We ran DD-RSH-CAM+SOC on Sc2HfZrN2O4 (C2) and found that its theoretical band gap is 4.2 eV.
When Ba2Zn2OSe2F2 (I4/mmm) is calculated with DFT (LDA), the bulk elastic modulus is 81 GPa.
We ran DFT-r2SCAN on LaAuSe2 (Pnnm) (-1.5% biaxial strain in the (010) plane) and found that its volume is 28 Å³ per atom.
We ran HSE06+D3(BJ) on Th3Te3H3IBr2 (Cm) (on the lattice of Th3Se3H3IBr2) (remark: without LO-TO splitting) and found that its highest phonon wavenumber at q = 0 (without LO–TO splitting) is 1169 cm⁻¹.
We ran DFT-r2SCAN on CaYC4 (Cmmm) (+2% uniaxial strain along [001]) and found that its D(E) averaged from about 0.2 eV below to about 0.2 eV above E_F is 0.148 states/eV per atom, its strain energy per atom is 2.794 meV/atom and its uniaxial stress (tension positive) is 2.899 GPa.
We ran MS-B86bl on anatase-type ZrO2 (I4_1/amd) (+2.4% biaxial strain in the (110) plane) and found that its theoretical band gap is 4.2 eV. Measurements on unstrained ZrO2 (P21/c) find a band gap of 5.5 eV.
We ran DFT-PBEsol on BaAuZnIn (R3m) and found that its Debye temperature from elastic wave velocities is 171.5 K.
When InGaPAs (P3m1) is calculated with PET-OMAD-S (machine-learned potential), the volume is 24 Å³ per atom.
We ran SevenNet-0 (machine-learned potential) on YCO3F (P-62m) and found that its largest normal-mode wavenumber at the simulation cell's Brillouin-zone center is 1462 cm⁻¹.
When HfTaSi (P4/nmm) is calculated with DFT-PBEsol, the volume is 17 Å³ per atom.
When Mg2Cd2Hg2TeS5 (C2) is calculated with DFT-PBEsol, the hole eff. mass (directional harmonic avg.) is 0.278 m0, the G_VRH is 15.72 GPa, the modulus of elasticity (Hill average) is 43.03 GPa, the largest normal-mode wavenumber at the simulation cell's Brillouin-zone center is 335.0 cm⁻¹, the energy relative to the composition-weighted average of MgCdHgS3 and MgCdHgTe3 in their Imm2 forms is 22.34 meV/atom and the ν (Hill average) is 0.368.
When ScInZr2B4 (Cmmm) is calculated with MACE-MPA-0 (machine-learned potential) (remark: without LO-TO splitting), the highest phonon wavenumber at q = 0 (without LO–TO splitting) is 439 cm⁻¹.
We ran DFT-HSE06 on YPt (Cmcm) and found that its D(E) averaged from about 0.2 eV below to about 0.2 eV above E_F is 0.559 states/eV per atom and its average Fermi velocity is 5.667 10⁵ m/s.
When Ta2GaC (R3m) is calculated with DFT-r2SCAN, the volume is 14 Å³ per atom.
We ran DD-PBE0 on Pb4SnTe5 (R-3m) and found that its theoretical band gap is 0.7 eV. In the lab, Pb0.8Sn0.2Te (alloy, Fm-3m) shows a band gap of 0.21 eV (300 K, p-type, electrolyte contact, near-surface region, capacitance-voltage extrapolation).
We ran DFT-r2SCAN on Fr2Na3I2Cl3 (Cm) and found that its static ε_r is 6.
When VBrCl (P3m1) is calculated with PBEsol+SOC (remark: not the ground state), the total magnetic moment per atom is 1.0 μB per atom.
We ran GW (G0W0 from HSE06) on LiTlS (P3m1) and found that its theoretical band gap is 2.5 eV.
We ran PET-OMAD-S (machine-learned potential) on LaRhAl5 (P4/mmm) and found that its bulk elastic modulus is 89 GPa.
When TlBiS2 (R3m) is calculated with PET-OMat-S (machine-learned potential) (remark: without LO-TO splitting), the highest phonon wavenumber at q = 0 (without LO–TO splitting) is 238 cm⁻¹.
We ran DFT-HSE06 on KLiBeTe2 (P3m1) (remark: without LO-TO splitting) and found that its highest phonon wavenumber at q = 0 (without LO–TO splitting) is 474 cm⁻¹.
When Ca3Ag2Ga (Cmmm) is calculated with DFT-HSE06, the D(E) averaged from about 0.2 eV below to about 0.2 eV above E_F is 0.424 states/eV per atom.
When SnSi3 (Cm) is calculated with DFT-HSE06, the volume is 23 Å³ per atom.
When TiTaSb (I4/mmm) (+5.4% shear strain between [001] and [110]) is calculated with DFT-r2SCAN (remark: without LO-TO splitting), the highest phonon wavenumber at q = 0 (without LO–TO splitting) is 246 cm⁻¹.